First-principles data

Crystal	Space group	Case	experiment	Method	Result
rhombohedral BiAlO3	R3c	P substituting for Bi, 1 in 8	-	DFT-HSE06	calculated widest DOS gap near the Fermi level EF 3.862 eV; calculated HOMO-LUMO energy gap ΔEHL 3.862 eV
B3Si	Imma	-	band gap 2.0 eV (diffuse reflectance)	DFT-HSE06	calculated widest DOS gap near the Fermi level EF 2.157 eV; calculated HOMO-LUMO energy gap ΔEHL 2.157 eV
Mg2GeO4	Fd-3m	Cu substituting for Ge, 25% Cu	Mg2GeO4 (spinel, Fd-3m): optical gap 5.1 eV (film, spectroscopic ellipsometry)	DFT-PBEsol	calculated widest DOS gap near the Fermi level EF 2.293 eV; calculated HOMO-LUMO energy gap ΔEHL 0.000 eV
monoclinic potassium gadolinium palladium oxide (KGdPdO₃)	C2/m	neutral O-site vacancy (next to 1 Pd), 36 atoms per supercell	-	DSH	calculated widest DOS gap near the Fermi level EF 2.628 eV; calculated HOMO-LUMO energy gap ΔEHL 2.628 eV; total magnetic moment per cell 42 Bohr magnetons; largest on-site spin moment 6.995 Bohr magnetons